DFT results

ordered PdSi0.25Ge0.75 (P2_1/m), Au incorporated on the Pd sublattice (site 2 of 4), dopant: Au, 12.5% by PBE -> DOS near E_F (about ±0.4 eV) 0.304 states/eV per atom
PdSe2 (Pa-3), Sb substituting for Se, 1 in 16 by optB88-vdW -> DOS near E_F (about ±0.4 eV) 0.556 states/eV per atom
cobalt nickel silicide CoNiSi4 (P4/mmm), neutral Si-on-Ni antisite, 24-atom host supercell by PBE -> DOS near E_F (about ±0.4 eV) 0.247 states/eV per atom
strontium copper oxide SrCu2O3 (Pmmn) by PBEsol -> DOS near E_F (about ±0.4 eV) 0.326 states/eV per atom
WTiRu2O8 (Cmm2), F substituting for O (site 1 of 4), 3.12% F by LDA (remark: doubtful: the average over energy may be far from the value at the Fermi level itself, and can even change the other way) -> DOS near E_F (about ±0.4 eV) 0.368 states/eV per atom
NbMo2TiN4 (P2/m), W substituting for Mo (site 2 of 2), 25% W by WC -> DOS near E_F (about ±0.4 eV) 0.342 states/eV per atom
niobium molybdenum chromium nitride NbMo2CrN4 (P-6m2), Fe incorporated on the Cr sublattice, substituted fraction x = 1/4 by PBE -> DOS near E_F (about ±0.4 eV) 0.405 states/eV per atom, spin polarization around the Fermi energy 10.94 %, net magnetic moment of the simulation cell (spin only) 4.59 μ_B, largest local spin magnetic moment μ_spin 2.962 μ_B
SnSb2S2Te2 (R-3m), neutral Sn-on-Te antisite, 28-atom host supercell by r²SCAN+rVV10 -> DOS near E_F (about ±0.4 eV) 0.354 states/eV per atom
B82-Zr2Al by PBE -> DOS near E_F (about ±0.4 eV) 0.914 states/eV per atom
copper chromium selenide CuCr2Se4 (I4_1/amd) by LDA -> DOS near E_F (about ±0.4 eV) 0.377 states/eV per atom, spin polarization around the Fermi energy 63.47 %, largest local spin magnetic moment μ_spin 2.482 μ_B [experiment: CuCr2Se4 (Fd-3m): ordered moment = 2.64 μB (single crystal, for Cr, polarized neutron diffraction)]
tantalum niobium nitride TaNb2N3 (Amm2), neutral vacant N site (next to 2 Nb and 4 Ta), 30-atom host supercell by PBE -> DOS near E_F (about ±0.4 eV) 0.211 states/eV per atom
niobium tungsten selenide NbWSe4 (P-3m1), Bi incorporated on the Nb sublattice, dopant: Bi, 16.7% by r²SCAN+rVV10 -> DOS near E_F (about ±0.4 eV) 0.313 states/eV per atom
Ge3Si2C (P3m1) by PBE -> DOS near E_F (about ±0.4 eV) 0.103 states/eV per atom
6R-TaS2 (R3m), neutral S vacancy (site 2 of 4), 24-atom cell by vdW-DF -> DOS near E_F (about ±0.4 eV) 0.419 states/eV per atom
Ti3CN2 (Immm), neutral vacant Ti site (site 1 of 2), 30-atom host supercell by WC -> DOS near E_F (about ±0.4 eV) 0.267 states/eV per atom
Th-Pd compound ThPd (Pnma), Pt incorporated on the Pd sublattice, substituted fraction x = 1/16 by r2SCAN -> DOS near E_F (about ±0.4 eV) 0.823 states/eV per atom